DFT results

Compound	Symmetry	Case	Method	Theoretical band gap [eV]	measured
h-BN	P63/mmc	+3.6% uniaxial strain along [1-100], other dimensions held	GW (G₀W₀@HSE06)	6.15	unstrained BN (hexagonal, P63/mmc): band gap = 5.9 eV (direct)
ZnS	P3m1	-0.5% biaxial strain in the (10-10) plane	HSE06 hybrid DFT	3.34	unstrained ZnS (zincblende, F-43m): band gap = 3.85 eV (19 K, measured value quoted from literature)
C₂Ge₂Nb₃Ti	P3m1, No. 156	-	optB88-vdW	0.00	-
CuPd₂Zr	I4/mmm, No. 139	on the lattice of ZrPd2Au	r²SCAN+SOC	0.00	-
AlYZn₂	R-3m, No. 166	on the lattice of YPd2Al	optB88-vdW	0.00	-
MoNb₂Ti	C2/m, No. 12	-	DFT-LDA	0.00	-
FTeY	P-6m2, No. 187	-	HSE06 hybrid DFT	1.44	-
Ca₂LaO₆Ta	R-3, No. 148	+1.6% biaxial strain in the (0001) plane, other dimensions held	HSE06 hybrid DFT	4.93	-
B₂C₈HgP₈	P-3m1, No. 164	-	HSE06+D3(BJ)	1.08	-
Ag₆S₂Se	I4/mmm, No. 139	-	DFT-LDA	0.00	-
C₃Hf₂Nb	P-3m1, No. 164	-0.8% uniaxial strain along [0001]	HSE06 hybrid DFT	0.00	-
AlBi₂Ga₂InP₂	Amm2, No. 38	-	GAM	0.00	-
CInTiV	P-6m2, No. 187	-	vdW-DF3-opt2	0.00	-
AsGaIn₃P₃	Pm, No. 6	at 4 GPa	HSE06 hybrid DFT	1.51	-
Cs₂LiNaSe₂	P-4m2, No. 115	-	DFT-LDA	2.33	-
PdRuSi₂	Fm-3m, No. 225	on the lattice of RuPdGa2	HSE06 hybrid DFT	0.00	-